Q: What does WC give for rock-salt GeS?
A: The E_form is -0.37 eV atom⁻¹.
Measurements on GeS (Pnma) find a formation enthalpy of -69 kJ/mol (298 K).

Q: What does DFT-PBEsol give for rhombohedral CaZnO2 (No. 160)?
A: The E_form is -2.09 eV atom⁻¹.

Q: What does DFT (LDA) give for monoclinic Cs2GeSe3 (No. 12)?
A: The E_form is -0.90 eV atom⁻¹.

Q: What does MACE-MPA-0 (machine-learned potential) give for orthorhombic BaPbSn2O6 (No. 38)?
A: The E_form is -1.93 eV atom⁻¹.

Q: What does PBEsol+D3 give for Au2CdSnS4 (I-42m)?
A: The E_form is -0.25 eV atom⁻¹.

Q: What does SevenNet-l3i5 (machine-learned potential) give for BiSbSeTe2 (R3m) (remark: doubtful: it includes the strain energy of another functional's geometry)?
A: The E_form is -0.24 eV atom⁻¹.

Task: estimate the DFT-PBEsol result for trigonal ZnIn6GeN8 (No. 156) (remark: doubtful: it includes the strain energy of another functional's geometry).
Answer: E_form -0.17 eV atom⁻¹

Q: What does PBE+U give for orthorhombic GdErSe3 (No. 62)?
A: The E_form is -2.12 eV atom⁻¹.

Q: What does DFT (LDA) give for orthorhombic CsRbPdBr5F (No. 44) (remark: doubtful: it includes the strain energy of another functional's geometry)?
A: The E_form is -1.43 eV atom⁻¹.

Q: What does rSCAN give for Ta2ZrC3 (I4/mmm) (remark: doubtful: it includes the strain energy of another functional's geometry)?
A: The E_form is -0.85 eV atom⁻¹.

Q: What does DFT-PBEsol give for C14 YMg2 (P63/mmc)?
A: The E_form is -0.08 eV atom⁻¹.
Measurements on YMg2 (P63/mmc) find a formation enthalpy of -42.61 kJ/mol (calorimetry).

Q: What does optB88-vdW give for rhombohedral SnHgSeTe (No. 160) (remark: doubtful: it includes the strain energy of another functional's geometry)?
A: The E_form is -0.21 eV atom⁻¹.

Task: estimate the DFT (LDA) result for B1 ZnO.
Answer: E_form -1.58 eV atom⁻¹
Experiment gives ZnO (P63mc) a formation enthalpy of -348 kJ/mol (298 K).

Task: estimate the DFT-PBEsol result for orthorhombic Fe2Co3Ni3 (No. 47).
Answer: E_form -0.04 eV atom⁻¹

Q: What does optB88-vdW give for cubic KAs2 (No. 227) (remark: doubtful)?
A: The E_form is -0.28 eV atom⁻¹.
In experiments on KAs2 (phase not stated), the formation enthalpy is -127.2 kJ/mol (298 K).

Task: estimate the DFT (LDA) result for monoclinic TaSe2 (No. 12) (remark: doubtful: it includes the strain energy of another functional's geometry).
Answer: E_form -0.82 eV atom⁻¹

Task: estimate the DFT-PBE result for tetragonal AgGaSn (No. 107) (remark: doubtful: it includes the strain energy of another functional's geometry).
Answer: E_form 0.07 eV atom⁻¹

Task: estimate the DFT-PBEsol result for Cd7S4Se3 (R3m).
Answer: E_form -0.59 eV atom⁻¹

Task: estimate the DFT (LDA) result for monoclinic ordered In0.5Al1.5S3 (No. 8) (remark: doubtful: it includes the strain energy of another functional's geometry).
Answer: E_form -1.07 eV atom⁻¹

Task: estimate the RPBE result for Hf2TiN3 (I4/mmm) (remark: doubtful: it includes the strain energy of another functional's geometry).
Answer: E_form -1.53 eV atom⁻¹

Task: estimate the revPBE result for BC2As (Pmm2).
Answer: E_form 0.63 eV atom⁻¹

Q: What does PET-OMat-S (machine-learned potential) give for trigonal BiAlPAs (No. 156)?
A: The E_form is -0.09 eV atom⁻¹.

Q: What does DFT-r2SCAN give for cubic Mg4Al6O12S (No. 217) (remark: doubtful: it includes the strain energy of another functional's geometry)?
A: The E_form is -3.13 eV atom⁻¹.

Task: estimate the MACE-MPA-0 (machine-learned potential) result for CoAgGa2 (Amm2).
Answer: E_form 0.03 eV atom⁻¹